[HSE06] orthorhombic TaRuNiCu (Pmmm, #47), biaxially strained by -1.6% in the (001) plane (remark: without LO-TO splitting): top optical phonon = 262 cm-1
[HSE06+D3(BJ)] rhombohedral MgAcGeBr (R-3m, #166), 0.5 GPa (remark: without LO-TO splitting): top optical phonon = 293 cm-1
[r²SCAN] monoclinic Tl2SnPbSe3 (Cm, #8) (remark: without LO-TO splitting): top optical phonon = 173 cm-1
[PBEsol] tetragonal Ag2HgGeTe4 (I-42m, #121), biaxially strained by +1% in the (100) plane (remark: without LO-TO splitting): top optical phonon = 214 cm-1
[SevenNet-l3i5+D3(BJ) (machine-learned potential)] triclinic C2BrNO (P-1, #2), 3 GPa (remark: without LO-TO splitting): top optical phonon = 2260 cm-1
[PBEsol] hexagonal CaMg3 (P63/mmc, #194) (remark: without LO-TO splitting): top optical phonon = 228 cm-1
[r²SCAN] trigonal NaPbIrH6 (P3m1, #156) (remark: without LO-TO splitting): top optical phonon = 2067 cm-1
[SevenNet-0 (machine-learned potential)] monoclinic Mg2VTaN4 (P2/m, #10) (remark: without LO-TO splitting): top optical phonon = 518 cm-1
[r²SCAN] Sc2IrAg (P4/mmm) (remark: without LO-TO splitting): top optical phonon = 266 cm-1
[r²SCAN] trigonal Ga2Al4N5P (P3m1, #156), +2.25% equibiaxial strain in (11-20), other strain components zero (remark: without LO-TO splitting): top optical phonon = 770 cm-1
[r²SCAN] Ca2MgNP (P4/mmm) (remark: without LO-TO splitting): top optical phonon = 590 cm-1
[r²SCAN] rhombohedral Ba2SrNb2O8 (R-3m, #166) (remark: without LO-TO splitting): top optical phonon = 875 cm-1
[PBEsol] Sc3In3Ga2N8 (P2/m), +2.4% biaxial strain in the (010) plane, other dimensions held (remark: without LO-TO splitting): top optical phonon = 587 cm-1
[PBEsol] orthorhombic MgZn2O3 (Immm, #71) (remark: without LO-TO splitting): top optical phonon = 464 cm-1
[r²SCAN] monoclinic K3RbIn2Sb2 (Pm, #6), lattice fixed to that of K3RbAg2Sb2 (remark: without LO-TO splitting): top optical phonon = 161 cm-1
[PBEsol] orthorhombic TaW3 (Immm, #71) (remark: without LO-TO splitting): top optical phonon = 217 cm-1
[PBEsol] Zn3Cd2In2S8 (F222), -3.6% biaxial strain in the (001) plane, other dimensions held (remark: without LO-TO splitting): top optical phonon = 351 cm-1
[r²SCAN] Cd2Sn2P3Sb (C2) (remark: without LO-TO splitting): top optical phonon = 328 cm-1
[HSE06+D3(BJ)] ZrTiPtS6 (P3m1) (remark: without LO-TO splitting): top optical phonon = 397 cm-1
[r²SCAN] InB3Sb4 (Cm) (remark: without LO-TO splitting): top optical phonon = 574 cm-1
[r²SCAN] tetragonal RhSn2 (I4/mcm, #140), biaxially strained by -1% in the (001) plane (remark: without LO-TO splitting): top optical phonon = 226 cm-1
[r²SCAN] monoclinic Ba2Bi2O2S3 (C2/m, #12), biaxially strained by -2.25% in the (100) plane (remark: without LO-TO splitting): top optical phonon = 574 cm-1
[PBEsol] SnGe5 (Imm2), +3% biaxial strain in the (010) plane (remark: without LO-TO splitting): top optical phonon = 261 cm-1
[PBEsol] trigonal CsRhSe2 (P-3m1, #164) (remark: without LO-TO splitting): top optical phonon = 232 cm-1
[PBEsol] monoclinic ScPS2 (Cm, #8) (remark: without LO-TO splitting): top optical phonon = 448 cm-1
[PET-MAD-S 1.6 (machine-learned potential)] TaTiMo10 (P-1) (remark: without LO-TO splitting): top optical phonon = 254 cm-1
[r²SCAN] monoclinic Ba2N2I (C2/c, #15) (remark: without LO-TO splitting): top optical phonon = 1283 cm-1
[r²SCAN] orthorhombic InGa2P3 (Cmc21, #36), biaxially strained by +2.4% in the (100) plane (remark: without LO-TO splitting): top optical phonon = 362 cm-1
[PET-OMAD-S (machine-learned potential)] CaHgO2 (R-3m) (remark: without LO-TO splitting): top optical phonon = 649 cm-1
[PBEsol] tetragonal Ag2Rh3Zn (P4/mmm, #123), lattice fixed to that of Ag2Cu3Zn (remark: without LO-TO splitting): top optical phonon = 287 cm-1
[PET-MAD-S 1.6 (machine-learned potential)] monoclinic magnesium metasilicate (C2/m, #12) (remark: without LO-TO splitting): top optical phonon = 1030 cm-1; vs observed: MgSiO3 (R-3): highest zone-centre phonon = 802 cm⁻¹ (powder, 293 K, Raman spectroscopy)
[PBEsol] cubic LiHfRhPb (F-43m, #216) (remark: without LO-TO splitting): top optical phonon = 370 cm-1